First-principles data

Calculations on B1 lithium chloride with PET-OMAD-S (machine-learned potential) (remark: without LO-TO splitting) yield a highest Γ-point phonon frequency of 198 cm-1. Experiment gives LiCl (Fm-3m) a highest zone-centre phonon of 201 cm⁻¹ (film, far-infrared transmission). With LDA, we obtain for CdNa2Si (No. 216) (remark: doubtful; without LO-TO splitting) a highest Γ-point phonon frequency of 234 cm-1. Calculations on a sheet of HfTe2 with PET-OMAD-S (machine-learned potential) (remark: without LO-TO splitting) yield a highest Γ-point phonon frequency of 186 cm-1. Calculations on bismuth tellurochloride (No. 186) (+0.75% uniaxial strain parallel to [0001]) with rVV10 (remark: without LO-TO splitting) yield a highest Γ-point phonon frequency of 186 cm-1. Calculations on gallium arsenide (+1.5% isotropic strain within the (110) plane) with bond-order (force field) (remark: without LO-TO splitting) yield a highest Γ-point phonon frequency of 300 cm-1. In experiments on unstrained GaAs (F-43m), the highest zone-centre phonon is 267.5 cm⁻¹ (zone-centre TO phonon). With PET-OMAD-S (machine-learned potential), we obtain for InBPAs (P3m1) (remark: without LO-TO splitting) a highest Γ-point phonon frequency of 798 cm-1. With bond-order (force field), we obtain for cadmium telluride (-1% isotropic strain within the (111) plane) (remark: without LO-TO splitting) a highest Γ-point phonon frequency of 187 cm-1. When unstrained CdTe (F-43m) is measured, the highest zone-centre phonon is 141 cm⁻¹ (Raman scattering). With PBEsol, we obtain for an isolated sheet of Se4SnTi (under an in-plane biaxial strain of +0.75%) (remark: without LO-TO splitting) a highest Γ-point phonon frequency of 265 cm-1. With PET-OMat-S (machine-learned potential), we obtain for InN2Sc (No. 123) (remark: without LO-TO splitting) a highest Γ-point phonon frequency of 499 cm-1. With PBE, we obtain for Cd3SSeTe (No. 156) (remark: without LO-TO splitting) a highest Γ-point phonon frequency of 250 cm-1. With LDA, we obtain for rock-salt germanium carbide (-3% isotropic strain within the (001) plane) (remark: without LO-TO splitting) a highest Γ-point phonon frequency of 359 cm-1. With PET-OMat-S (machine-learned potential), we obtain for Pt3W (No. 139) (-0.75% isotropic strain within the (001) plane) (remark: without LO-TO splitting) a highest Γ-point phonon frequency of 177 cm-1. With SevenNet-0 (machine-learned potential), we obtain for AlGa3In2N6 (No. 156) (remark: without LO-TO splitting) a highest Γ-point phonon frequency of 708 cm-1. Calculations on AlAsGaSb (No. 156) (+1% isotropic strain within the (0001) plane) with PBEsol (remark: without LO-TO splitting) yield a highest Γ-point phonon frequency of 315 cm-1. With r2SCAN, we obtain for Al3In (No. 187) (remark: without LO-TO splitting) a highest Γ-point phonon frequency of 306 cm-1. Calculations on Ga3InO6 (No. 8) with PBE (remark: without LO-TO splitting) yield a highest Γ-point phonon frequency of 715 cm-1.